We ran HISS on Mo5W3 (Imm2) and found that its theoretical band gap is 0.00 eV.
We ran HSE06 on In2S3 (R-3c) (+1.8% shear strain between [11-20] and [1-100]) and found that its theoretical band gap is 1.47 eV. Experimentally, unstrained In2S3 (beta, tetragonal, I41/amd) has a band gap of 2.0 eV (single crystal, optical absorption).
We ran revTPSS on SnHfSr3O7 (I4mm) and found that its theoretical band gap is 3.25 eV.
When Ga2ZnSSe3 (P1) is calculated with PBEsol, the theoretical band gap is 1.58 eV.
When Au2CaBaAs2 (P-3m1) is calculated with PBEsol, the theoretical band gap is 0.00 eV.
When CdI2-type silicon disulfide (+2.25% [0001]/[1-100] shear strain) is calculated with DD-RSH-CAM, the theoretical band gap is 2.45 eV.
When HfTi3N2 (P4mm) is calculated with HSE06, the theoretical band gap is 0.00 eV.
We ran HSE06 on Pb2I3Br (P-3m1) (constrained to the Ba2I3Br lattice) and found that its theoretical band gap is 2.16 eV.
We ran HSE06 on Cu2NiBa (R3m) (+2% biaxial strain parallel to (0001), zero out-of-plane strain) and found that its theoretical band gap is 0.00 eV.
We ran HSE06 on Zn5STe4 (R-3m) and found that its theoretical band gap is 0.00 eV.
We ran r2SCAN+D4 on C6H10N2O4 (Ibam) (external pressure of 1.5 GPa) and found that its theoretical band gap is 1.59 eV.
We ran HSE06 on Ag2SbAlTe4 (C2) and found that its theoretical band gap is 1.20 eV.
When InAs4Al2N7 (R3m) is calculated with LDA, the theoretical band gap is 0.00 eV.
We ran HSE06 on GaInAg2SeTe3 (Cm) (Cm ordering, 67% unlike pairs) and found that its theoretical band gap is 0.56 eV.
When titanite-type CaGe2O5 (C2/c) (external pressure of 8 GPa) is calculated with r2SCAN, the theoretical band gap is 3.86 eV.
When ZrCu2Cs2Te4 (C222) is calculated with revM11, the theoretical band gap is 6.24 eV.